First-principles data

## Mg5Zn in P-62m
vdW-DF3-opt1 results
cell volume per atom: 20 A^3/atom

## TiWCu in I4mm
MS0 results
cell volume per atom: 14 A^3/atom

## GaAl2PAs2 in No. 156, at a pressure of 2 GPa
r²SCAN results
cell volume per atom: 21 A^3/atom

## Sc3As2 in R-3m
GGA-PBEsol results
cell volume per atom: 22 A^3/atom
experiment: Sc3As2 (Pnma): volume 20.49 Å³/atom (diffraction)

## Rb4TeSeS4 in No. 8
optB88-vdW results
cell volume per atom: 32 A^3/atom

## silicon (Si) in No. 55
GGA-PBEsol results
cell volume per atom: 21 A^3/atom
experiment: Si (Fd-3m): volume 20.02 Å³/atom (300 K, diffraction)

## NiPTe in No. 156
r2SCAN+rVV10 results
cell volume per atom: 18 A^3/atom

## Y4Te5Se3 in No. 42
GGA-PBEsol results
cell volume per atom: 26 A^3/atom

## In2Ga2N3As in No. 8
HSE results
cell volume per atom: 16 A^3/atom

## Ba4CaSc3Sb4 in No. 121
vdW-DF3-opt1 results
cell volume per atom: 33 A^3/atom

## GaAl4As2Sb3 in I-4m2
PET-OMAD-S (machine-learned potential) results
cell volume per atom: 27 A^3/atom

## NiNbVO6 in P1
BEEF-vdW results
cell volume per atom: 12 A^3/atom

## IrPt3Rh4 in No. 166, at a pressure of 4.5 GPa
mBEEF results
cell volume per atom: 14 A^3/atom

## Ta4Zr2C3 in P31m
r²SCAN results
cell volume per atom: 15 A^3/atom

## MgPdZn2 in No. 139
PET-MAD-S 1.6 (machine-learned potential) results
cell volume per atom: 15 A^3/atom

## In5As4Sb in No. 160
PET-OMAD-S (machine-learned potential) results
cell volume per atom: 29 A^3/atom

## antiperovskite Sc3InN in No. 221
HSE results
cell volume per atom: 18 A^3/atom
experiment: volume 17.60 Å³/atom (diffraction)

## TaNb3CN3 in No. 99
PET-OMat-S (machine-learned potential) results
cell volume per atom: 11 A^3/atom

## MgMo2S4 in No. 227
PET-MAD-S 1.6 (machine-learned potential) results
cell volume per atom: 19 A^3/atom

## BeAu2SiS4 in I-4
PET-OMat-S (machine-learned potential) results
cell volume per atom: 19 A^3/atom

## Cd2Hg4STe5 in P3m1, +1% uniaxial strain along [1-100]
r2SCAN+SOC results
cell volume per atom: 34 A^3/atom

## ScInCdAl in Pmmm
PET-MAD-S 1.6 (machine-learned potential) results
cell volume per atom: 20 A^3/atom

## tetragonal copper cadmium germanium selenide
HSE results
cell volume per atom: 23 A^3/atom

## ZnInNO in No. 26
PBEsol+U+D4 results
cell volume per atom: 13 A^3/atom

## Al5PAsSb3 in No. 44, at a pressure of 2 GPa
SevenNet-l3i5+D3(BJ) (machine-learned potential) results
cell volume per atom: 25 A^3/atom

## AlGaN2 in No. 8
LDA results
cell volume per atom: 11 A^3/atom

## PbCd2S3 in No. 44, +4.5% uniaxial deformation along [001]
GGA-PBEsol results
cell volume per atom: 28 A^3/atom

## AgTlSiSe4 in No. 82
PET-MAD-S 1.6 (machine-learned potential) results
cell volume per atom: 26 A^3/atom

## ScZrRuFe in No. 216, biaxial ε∥ = -1.5%, (001) plane
r²SCAN results
cell volume per atom: 16 A^3/atom

## ScSbS2 in No. 1
r²SCAN results
cell volume per atom: 25 A^3/atom

## NbV3Fe4Sb4 in No. 215
GGA-PBEsol results
cell volume per atom: 16 A^3/atom

## Y3ScS4 in No. 221
GGA-PBEsol results
cell volume per atom: 20 A^3/atom